We ran GGA-PBE on MoW3Si8 (space group Cmmm) (biaxial ε_∥ = +1%, (100) plane) (remark: doubtful: the average over energy may be far from the value at the Fermi level itself, and can even change the other way) and found that its density of electronic states g(E) within roughly 0.4 eV on either side of the Fermi level is 0.142 states/eV per atom.
We ran GGA-PBEsol on H2InFeSe4 (space group Pm) and found that its density of electronic states g(E) within roughly 0.4 eV on either side of the Fermi level is 0.411 states/eV per atom.
We ran revPBE on V2WNbO8 (space group P2/m) (-1% [100] uniaxial strain) and found that its density of electronic states g(E) within roughly 0.4 eV on either side of the Fermi level is 0.486 states/eV per atom, its near-E_F spin polarization is 74.74 % and its largest local spin magnetic moment μ_spin is 1.667 Bohr magnetons.
We ran optB88-vdW on In2Mg2Ba4Si3Ge (space group Fmm2) ([001] axis strained by +1%, remaining dimensions unchanged) and found that its density of electronic states g(E) within roughly 0.4 eV on either side of the Fermi level is 0.454 states/eV per atom.
We ran GGA-PBE on Ni7PtSi8 (space group Cm) ([010] axis strained by +3%, remaining dimensions unchanged) and found that its density of electronic states g(E) within roughly 0.4 eV on either side of the Fermi level is 0.306 states/eV per atom and its uniaxial tensile stress (negative in compression) is 6.064 GPa.
We ran r²SCAN on TaHf2ZrSi8 (space group C222) and found that its density of electronic states g(E) within roughly 0.4 eV on either side of the Fermi level is 0.243 states/eV per atom.
We ran PW91 on Ge5C7 (space group P3m1) and found that its density of electronic states g(E) within roughly 0.4 eV on either side of the Fermi level is 0.140 states/eV per atom.
We ran GGA-PBE on Zr2HfSiSe8 (space group R3m) (pressure: 4 GPa) and found that its density of electronic states g(E) within roughly 0.4 eV on either side of the Fermi level is 0.413 states/eV per atom.
When ReW2TaSe8 (space group P-6m2) is calculated with PBE+D3(BJ), the density of electronic states g(E) within roughly 0.4 eV on either side of the Fermi level is 0.395 states/eV per atom and the near-E_F spin polarization is 10.92 %.
We ran optB88-vdW on Hf3NbO8 (space group P-4m2) and found that its density of electronic states g(E) within roughly 0.4 eV on either side of the Fermi level is 0.259 states/eV per atom.
When NbMo3SSe7 (space group P3m1) is calculated with PBE+D3(BJ), the density of electronic states g(E) within roughly 0.4 eV on either side of the Fermi level is 0.217 states/eV per atom.
We ran rVV10 on NbTaO4 (space group Pmmm) (+0.5% [010] uniaxial strain) and found that its density of electronic states g(E) within roughly 0.4 eV on either side of the Fermi level is 0.416 states/eV per atom.
When Co6MgGe6 (space group P6/mmm) (+1.2% [11-20] uniaxial strain) is calculated with r²SCAN, the density of electronic states g(E) within roughly 0.4 eV on either side of the Fermi level is 0.474 states/eV per atom, the elastic strain energy is 1.394 meV per atom and the uniaxial tensile stress (negative in compression) is 3.091 GPa.
When Co2Ir (space group P3m1) (pressure: 3 GPa) is calculated with GGA-PBE, the density of electronic states g(E) within roughly 0.4 eV on either side of the Fermi level is 1.150 states/eV per atom and the largest local spin magnetic moment μ_spin is 1.705 Bohr magnetons.
We ran GGA-PBEsol on VW3Ta2C6 (space group Cm) (biaxial ε_∥ = -2%, (010) plane) and found that its density of electronic states g(E) within roughly 0.4 eV on either side of the Fermi level is 0.516 states/eV per atom, its elastic strain energy is 22.03 meV per atom and its average of the two in-plane principal stresses (tension taken as positive) is -16.48 GPa.
When W2Re2SSe7 (space group Pm) (+3.6% uniaxial strain along [100], other dimensions held) is calculated with r²SCAN+D3(BJ), the density of electronic states g(E) within roughly 0.4 eV on either side of the Fermi level is 0.378 states/eV per atom, the elastic strain energy is 11.91 meV per atom and the uniaxial tensile stress (negative in compression) is 5.078 GPa.
As measured, unstrained PtMn3 (cubic, Pm-3m) has an ordered moment of 3 μB (for Mn, 77 K). When PtMn3 (space group P-4m2) (-2.25% (001) biaxial strain, out-of-plane dimension fixed) is calculated with r²SCAN, the density of electronic states g(E) within roughly 0.4 eV on either side of the Fermi level is 0.652 states/eV per atom and the largest local spin magnetic moment μ_spin is 3.358 Bohr magnetons.
When TaSn3Se5Te3 (space group Pm) is calculated with vdW-DF-cx, the density of electronic states g(E) within roughly 0.4 eV on either side of the Fermi level is 0.450 states/eV per atom.
When TiTa5Ru6 (space group P2/m) (at 12 GPa) is calculated with LDA (VWN), the density of electronic states g(E) within roughly 0.4 eV on either side of the Fermi level is 0.596 states/eV per atom.
We ran SCAN on Sc5ZrN6 (space group C2/m) and found that its density of electronic states g(E) within roughly 0.4 eV on either side of the Fermi level is 0.121 states/eV per atom.
When Ti8CN7 (space group Cmmm) is calculated with rSCAN, the density of electronic states g(E) within roughly 0.4 eV on either side of the Fermi level is 0.385 states/eV per atom.
When Ni2CoRuSi8 (space group R3m) (+2.25% shear deformation between [1-100] and [0001]) is calculated with r²SCAN, the density of electronic states g(E) within roughly 0.4 eV on either side of the Fermi level is 0.245 states/eV per atom, the elastic strain energy is 1.286 meV per atom and the shear stress is 1.409 GPa.
We ran GGA-PBE on AlAuMn2 (space group P4/mmm) and found that its density of electronic states g(E) within roughly 0.4 eV on either side of the Fermi level is 0.531 states/eV per atom and its largest local spin magnetic moment μ_spin is 3.390 Bohr magnetons.
When Nb4S7Se (space group Cm) is calculated with GGA-PBE (remark: doubtful), the density of electronic states g(E) within roughly 0.4 eV on either side of the Fermi level is 0.671 states/eV per atom.
When Ru3NbO8 (space group Cmmm) is calculated with SCAN, the density of electronic states g(E) within roughly 0.4 eV on either side of the Fermi level is 0.513 states/eV per atom.
We ran LAK on Ti3NbO8 (space group Pmm2) (biaxial ε_∥ = +3%, (100) plane) and found that its density of electronic states g(E) within roughly 0.4 eV on either side of the Fermi level is 0.520 states/eV per atom.
When MnLaSi (P4/nmm) is measured, the ordered moment is 3.27 μB (for Mn, at 1.4 K, by neutron diffraction, on a polycrystal). We ran LDA on MnLaSi (space group P4/nmm) (alternating spin-up and spin-down (110) planes) and found that its density of electronic states g(E) within roughly 0.4 eV on either side of the Fermi level is 1.162 states/eV per atom and its largest local spin magnetic moment μ_spin is 1.314 Bohr magnetons.
When NiNb2Ti5Si8 (space group Pm) (biaxial ε_∥ = +1%, (001) plane) is calculated with GGA-PBEsol, the density of electronic states g(E) within roughly 0.4 eV on either side of the Fermi level is 0.488 states/eV per atom, the elastic strain energy is 2.120 meV per atom and the average of the two in-plane principal stresses (tension taken as positive) is 2.288 GPa.
We ran AM05 on Ba2Mn2Sb2O (space group P63/mmc) and found that its density of electronic states g(E) within roughly 0.4 eV on either side of the Fermi level is 0.480 states/eV per atom, its near-E_F spin polarization is -48.16 % and its largest local spin magnetic moment μ_spin is 4.180 Bohr magnetons.
We ran r²SCAN on Ni2Co2RuSi10 (space group R3m) (biaxial ε_∥ = +3.6%, (0001) plane) and found that its density of electronic states g(E) within roughly 0.4 eV on either side of the Fermi level is 0.306 states/eV per atom.
When VTi3S5Se3 (space group P3m1) (same cell size and shape as Mo3VS5Se3) is calculated with optB86b-vdW, the density of electronic states g(E) within roughly 0.4 eV on either side of the Fermi level is 0.516 states/eV per atom, the near-E_F spin polarization is -1.21 % and the largest local spin magnetic moment μ_spin is 0.709 Bohr magnetons.
We ran LDA on CdSnO2 (space group Pm) (on the lattice of MgSnO2) and found that its density of electronic states g(E) within roughly 0.4 eV on either side of the Fermi level is 0.094 states/eV per atom.